When ordered Hf0.5Ti0.5O2 (C2/m) is calculated with r²SCAN, the cell volume per atom is 13 Å^3/atom. When MgZn4CdS6 (C2) is calculated with MACE-MPA-0 (machine-learned potential), the E_form is -0.9 eV/atom. When Mo4IrPt2Ag (Pmm2) (+1.5% biaxial strain in the (001) plane, other dimensions held) is calculated with GGA-PBE, the DOS near EF (about ±0.2 eV) is 0.776 states/eV per atom, the total energy per atom referenced to zero strain is 12.73 meV/atom and the mean biaxial stress (tension positive) is 8.564 GPa. We ran GFN1-xTB (tight binding) on tetragonal Cu2HgI4 (+1.2% uniaxial strain along [110]) and found that its hole effective mass mh* harmonically averaged over directions is 1.464 m₀, its total energy per atom referenced to zero strain is 0.462 meV/atom and its stress along the uniaxial loading direction (positive for tension) is 0.380 GPa. When MgHg2PAs (P3m1) is calculated with GGA-PBEsol, the DOS near EF (about ±0.2 eV) is 0.254 states/eV per atom, the GH is 14.78 GPa, the modulus of elasticity (Hill average) is 41.03 GPa, the elastic stiffness constant C11 is 84.46 GPa, the elastic stiffness constant C12 is 65.80 GPa and the elastic stiffness constant C13 is 42.35 GPa. We ran MACE-MPA-0 (machine-learned potential) on Pb2ZrTiO6 (Pmm2) (+1% biaxial strain in the (001) plane, other dimensions held) (remark: doubtful: it relaxed to a cell whose proportions differ from the given one's by over 8%) and found that its total energy per atom referenced to zero strain is 2.280 meV/atom and its mean biaxial stress (tension positive) is 2.430 GPa. We ran r²SCAN on InGaZnO4 (R3m) (+0.75% biaxial strain in the (0001) plane) and found that its average electron effective mass is 0.22 m₀. Measurements on unstrained InGaZnO4 (amorphous) find an electron mass of 0.34 m_e. We ran GFN1-xTB (tight binding) on Pb3CdSeTe3 (Pmmm) (-3.6% uniaxial strain along [010], other dimensions held) and found that its total energy per atom referenced to zero strain is 29.73 meV/atom and its stress along the uniaxial loading direction (positive for tension) is -9.436 GPa. We ran revPBE on MoSiC2 (P63mc) (P3m1 order with 50% unlike pairs) (remark: doubtful: it includes the strain energy of another functional's geometry) and found that its E_rel (reference: P3m1 ordering, 25% unlike pairs) is 120.9 meV/atom. When CaCrMnO4 (Pmn21) is calculated with PBE+U, the cell volume per atom is 12 Å^3/atom. We ran GGA-PBE on ordered TlCl0.5I0.5 (Amm2) (-2.4% biaxial strain in the (001) plane) and found that its computed Eg is 1.6 eV. When Ti2Cd (I4/mmm) is calculated with PET-OMAD-S (machine-learned potential), the cell volume per atom is 18 Å^3/atom. In experiments on Ti2Cd (I4/mmm), the volume is 18.36 Å³/atom (diffraction). We ran GGA-PBE on ordered In0.5Al0.5 (Cmmm) and found that its ρ is 5.297 g/cm3, its mean NN distance is 3.126 Å, its cell length a is 4.536 Å, its b is 4.556 Å, its cell length c is 4.302 Å and its mean distance between the aluminum site and the 14 closest atoms is 3.321 Å. We ran PBE0 on GeSi3O8 (P321) (remark: doubtful: it includes the strain energy of another functional's geometry) and found that its configurational energy (P3 ordering taken as zero) is 0.044 meV/atom. We ran PET-OMat-S (machine-learned potential) on Ni2AgCu (Fm-3m) and found that its elastic stiffness constant C11 is 144.7 GPa, its elastic stiffness constant C12 is 149.7 GPa and its elastic stiffness constant C44 is 83.58 GPa. We ran HSE06@PBE on MoSeS (P-3m1) (-1.5% uniaxial strain along [11-20], other dimensions held) and found that its computed Eg is 1.2 eV. As measured, MoSeS (P3m1) has an optical gap of 1.68 eV (film, 1 layer, photoluminescence).